{"formula": "Zr3S4Se2", "sg": "Cm", "xc": "r2SCAN+rVV10", "calculated energy band gap [eV]": 1.00}
{"formula": "SrLi2I4", "sg": "C2/m", "case": "same cell size and shape as Li2CaI4", "xc": "LC-ωPBE", "calculated energy band gap [eV]": 9.84}
{"formula": "CuSi2P3", "sg": "Cm", "xc": "hybrid DFT (HSE06)", "calculated energy band gap [eV]": 0.29}
{"formula": "ScAs3Se4Te2", "sg": "Cm", "xc": "DFT (LDA)", "calculated energy band gap [eV]": 0.24}
{"formula": "3R-copper aluminum dioxide", "case": "uniaxial [11-20] strain of +1.6%, laterally clamped", "xc": "hybrid DFT (HSE06)", "calculated energy band gap [eV]": 3.44}
{"formula": "GaAuSe2", "sg": "C2", "xc": "evGW0@PBEsol", "calculated energy band gap [eV]": 2.27}
{"formula": "AgInSe2", "sg": "Pmn21", "xc": "DFT (LDA)", "calculated energy band gap [eV]": 0.00, "lab value": "AgInSe2 (chalcopyrite, I-42d): band gap 1.24 eV (direct)"}
{"formula": "Hf2SiC", "sg": "P6_3/mmc", "xc": "MS2", "calculated energy band gap [eV]": 0.00}
{"formula": "AlGaIn2Sb4", "sg": "Pm", "xc": "DFT (r2SCAN)", "calculated energy band gap [eV]": 0.18}
{"formula": "ZrSe2", "sg": "R-3m", "case": "at 3 GPa", "xc": "r2SCAN0", "calculated energy band gap [eV]": 1.36, "lab value": "ZrSe2 (P-3m1) at ambient pressure: band gap 1.18 eV"}
{"formula": "CsNaMg2Bi2", "sg": "P4mm", "xc": "M05-2X", "calculated energy band gap [eV]": 2.72}
{"formula": "BaPtZnIn", "sg": "R3m", "case": "+0.75% uniaxial strain along [0001]", "xc": "hybrid DFT (HSE06)", "calculated energy band gap [eV]": 0.00}
{"formula": "Be3MgTe4", "sg": "P-43m", "xc": "B3LYP", "calculated energy band gap [eV]": 3.45}
{"formula": "As2OSeS", "sg": "P1", "case": "(010) biaxial strain, ε = -1.6%", "xc": "HSE06+D3(BJ)", "calculated energy band gap [eV]": 1.25}
{"formula": "Ga5PAsSb3", "sg": "R3m", "xc": "HSE12+SOC", "remark": "doubtful: so small a gap may close between the k-points", "calculated energy band gap [eV]": 0.07}
{"formula": "AuNiAg4", "sg": "P4/mmm", "xc": "WC", "calculated energy band gap [eV]": 0.00}
{"formula": "CdAg2SiSe4", "sg": "I-42m", "xc": "DFT (LDA)", "calculated energy band gap [eV]": 0.26}
{"formula": "SnHf2", "sg": "I4/mmm", "xc": "DFT (r2SCAN)", "calculated energy band gap [eV]": 0.00}
{"formula": "Pb2AcNaSe2S2", "sg": "Imm2", "xc": "B3PW91", "calculated energy band gap [eV]": 1.79}
{"formula": "AgAsSe2", "sg": "R3m", "case": "same cell size and shape as NaAsSe2", "xc": "hybrid DFT (HSE06)", "calculated energy band gap [eV]": 0.53, "lab value": "unstrained AgAsSe2 (rocksalt (B1), Fm-3m): band gap 0.9 eV"}
{"formula": "TaCs2OBrCl4", "sg": "I4mm", "xc": "RS-DDH", "calculated energy band gap [eV]": 5.10}
{"formula": "SnSb4Te7", "sg": "P-3m1", "xc": "rVV10", "remark": "doubtful: the gap is so narrow that the bands may be crossed or inverted", "calculated energy band gap [eV]": 0.04}
{"formula": "Nb2W2S4Te3Se", "sg": "Pm", "xc": "OFR2", "calculated energy band gap [eV]": 0.00}
{"formula": "Pd2NiAl3", "sg": "P4/mmm", "xc": "hybrid DFT (HSE06)", "calculated energy band gap [eV]": 0.00}
{"formula": "Sn3Si6C", "sg": "Imm2", "case": "at 4 GPa", "xc": "hybrid DFT (HSE06)", "calculated energy band gap [eV]": 0.00}
{"formula": "Ta2HfS5Se", "sg": "P3m1", "xc": "rVV10", "calculated energy band gap [eV]": 0.00}
{"formula": "LiCd2InSe2S2", "sg": "Fmm2", "xc": "HSE12", "calculated energy band gap [eV]": 2.59}
{"formula": "Sc4Se3SCl4", "sg": "Fmm2", "case": "(001) biaxial strain, ε = -1%", "xc": "DD-RSH-CAM", "calculated energy band gap [eV]": 3.00}
{"formula": "AlNaP2Se3S3", "sg": "P1", "xc": "M08-SO", "calculated energy band gap [eV]": 5.49}
{"formula": "Ga2FeSi", "sg": "P6_3/mmc", "case": "(0001) biaxial strain, ε = -3.6%", "xc": "hybrid DFT (HSE06)", "calculated energy band gap [eV]": 0.00}
{"formula": "Al2GaBP4", "sg": "Amm2", "xc": "B1WC", "calculated energy band gap [eV]": 1.73}
{"formula": "NiRuW2", "sg": "Pmm2", "xc": "DFT (LDA)", "calculated energy band gap [eV]": 0.00}